DFT (PBEsol) run on BiSn4In10 (No. 87), neutral vacant tin site (VSn), calculated in a cell of 30 atoms (remark: doubtful) finished: near-Fermi-level density of states (DOS, window half-width ≈ 0.4 eV) = 0.409 states/eV per atom
hybrid DFT (HSE06) run on rhombohedral perovskite AlLaO3, sodium on the lanthanum site (NaLa), sublattice concentration 1/8 finished: calculated largest gap near E_F = 5.381 eV, calculated occupied-unoccupied gap = 0.000 eV [experiment: undoped AlLaO3 (R-3c): band gap 5.6 eV (single crystal, optical measurement)]
rVV10+SOC run on orthorhombic CuGeO3, two-dimensional (2D) nanosheet, thickness 1 layer (remark: not the ground state; doubtful: the run may have ended in a false, metastable or unconverged electronic or spin state) finished: maximum spin magnetic moment on a single atom = 0.003 μB
HISS run on HCoOCl (P63mc), (11-20) surface, 6.6 Å film finished: E_vac − E_VBM = 8.8 eV
hybrid DFT (HSE06) run on Zr5S2 (No. 15), (001) slab, 15.9 Å thick finished: calculated band gap = 0.0 eV
DFT (r2SCAN) run on InGaAs2 (Pmc21), (010) surface, 7.2 Å film finished: E_vac − E_VBM = 5.1 eV
HSE06+D3(BJ) run on PtSnS3Se (No. 8), neutral sulfur-on-selenium antisite (SSe), 36-atom supercell, referenced to the pure elements (remark: doubtful: it includes the strain energy of another functional's geometry) finished: energy of formation = -0.2 eV
HSE03 run on AgC2S2O6F6 (No. 2), two-dimensional (2D) nanosheet, thickness 1 layer finished: calculated band gap = 0.0 eV
hybrid DFT (HSE06) run on Zn3Cd4MgS8 (No. 8), neutral vacant sulfur site (VS) (site 8 of 8), calculated in a cell of 32 atoms finished: calculated largest gap near E_F = 2.140 eV, calculated occupied-unoccupied gap = 2.140 eV
DFT (r2SCAN) run on ZnNaK2F6 (No. 225), (110) slab, 5.9 Å thick finished: near-Fermi-level density of states (DOS, window half-width ≈ 0.2 eV) = 0.713 states/eV per atom
optB88-vdW run on BaAg, (010) film, about 10 Å thick, with Cu for the outermost Ag finished: near-Fermi-level density of states (DOS, window half-width ≈ 0.2 eV) = 0.662 states/eV per atom
WC run on Cu3AuPd (No. 15), (001) slab, 8.7 Å thick (remark: doubtful: it includes the strain energy of another functional's geometry) finished: surface energy per unit area = 1.7 J m-2
DFT (PBEsol) run on Ga4Ba9 (No. 87), (110) slab, 9.4 Å thick finished: surface energy per unit area = 0.6 J m-2
MACE-MPA-0 (machine-learned potential) run on PdPtOCl2 (C2/c) (remark: doubtful: it relaxed to a cell whose proportions differ from the given one's by over 8%) finished: E_f = -0.4 eV atom⁻¹
HISS run on Al5Pd6 (No. 71), (001) slab, 6.4 Å thick finished: calculated band gap = 0.0 eV
SevenNet-0 (machine-learned potential) run on AlGaInScO6 (No. 146) finished: volume per atom = 11 Å³/atom
DFT (PBEsol) run on Al2Mo3Ti3 (No. 155) finished: frequency of the lowest Γ-point optical mode (negative values denote imaginary frequencies) = 97.60 cm⁻¹
hybrid DFT (HSE06) run on Pt8Co (No. 139), (110) slab, 17.5 Å thick finished: calculated band gap = 0.0 eV
DFT (PBEsol) run on Ir2O2F3, (001)-cut slab, thickness ≈ 11 Å, indices referred to the ordered cell, Cl substituted for the outermost F finished: mean NN distance = 1.971 Å, z_max − z_min of the atomic positions = 11.72 Å, minimum distance d_min from a substitution site to any atom in the rest of the slab = 2.236 Å
rVV10 run on RuZrI6 (No. 157), titanium on the zirconium site (TiZr), sublattice concentration 1/6 finished: energy of substitution = 0.9 eV
GAM run on Pt3Mn (No. 194), (0001) slab, 4.5 Å thick finished: calculated band gap = 0.0 eV
PBE0 run on In2TeS4 (No. 87) finished: calculated largest gap near E_F = 3.078 eV, calculated occupied-unoccupied gap = 3.078 eV
hybrid DFT (HSE06) run on Zn2Rh3Zr (No. 164), (10-10) slab, 11.3 Å thick finished: E_vac − E_F = 3.9 eV
hybrid DFT (HSE06) run on PtCu2 (P-3m1), (11-20) surface, 4.0 Å film finished: calculated band gap = 0.0 eV